First-principles data

Calculations on Zn3SeS2 (Cc, no. 9) with r²SCAN yield a total magnetic moment per atom of 0.00 μ_B/atom. With AFQMC on the volume (with the RPA's size correction), we obtain for Cu2GaBS4 (I-4, no. 82) an AFQMC bulk modulus of 95.2 GPa, a V_0 (AFQMC) of 16.30 Å3/atom and a ΔV/V (AFQMC − DFT) of 1.3 %. With diffusion Monte Carlo on cohesion (with LDA's fixed nodes), we obtain for CsTe4 (P21/c) an E_coh (DMC) of 2.486 eV atom⁻¹. With r²SCAN, we obtain for KZnAs (P63/mmc) a ρ of 3.79 g/cm^3, an energy above the lowest-energy combination of other phases of -103 meV atom⁻¹ and an E_coh of 2.34 eV atom⁻¹. With r2SCAN+rVV10, we obtain for the (012) surface plane of C16H12N2ClF (P-1, no. 2) a surface formation energy of 0.18 J m-2. Calculations on the (31-1) surface plane of Y3HfN4 (C2/m, no. 12) with r²SCAN yield a surface formation energy of 1.24 J m-2. With r²SCAN, we obtain for CaCuO2 (P4/mmm) a bulk elastic modulus of 137 GPa. In the lab, it shows a bulk modulus of 96 GPa. With r²SCAN, we obtain for the (10-10) surface plane of Hf4GaN2 (P6_3/mmc, no. 194) a surface formation energy of 1.86 J m-2.